Computed values

formula; symmetry; system; theory; compression modulus [GPa]; observed
B2 AlRu; No. 221; -; GGA-PBEsol; 221; bulk modulus = 208 GPa
TiWMoAl; No. 216; -; r²SCAN; 203; -
delafossite CuScO2; No. 166; -; GGA-PBEsol; 149; -
Ti3W3Al2; No. 155; -; GGA-PBEsol; 183; -
Ta3Mo; P4/mmm; -; CHGNet 0.3.0 (machine-learned potential); 194; -
antifluorite Li2Te; Fm-3m; -; GGA-PBEsol; 27; -
hexagonal diamond Si; P63/mmc; -; GGA-PBEsol; 93; Si (cubic, Fd-3m): bulk modulus = 100 GPa
ZrPtGe; No. 216; -; GGA-PBEsol; 160; -
CsCl-type LaCd; No. 221; under 2 GPa; GGA-PBEsol; 59; -
TiMo2; No. 139; -; r²SCAN; 203; -
PbAg2S2; No. 164; -; GGA-PBEsol; 71; -
TlBiS2; No. 166; -; PET-OMAD-S (machine-learned potential); 43; bulk modulus = 37.6 GPa
2H-SnS2; No. 164; biaxial ε∥ = +0.5%, (0001) plane; PBE+D3(BJ); 36; SnS2 (berndtite, P-3m1): bulk modulus = 29 GPa (single crystal, isothermal, linear P-V fit to 5 GPa, static compression)
In2GaN3; P-3m1; +2% biaxial strain in the (0001) plane; GGA-PBEsol; 167; -
A15 V3Sn; -; -; GGA-PBEsol; 179; -
inverse perovskite Ti3InC; -; -; GGA-PBEsol; 159; -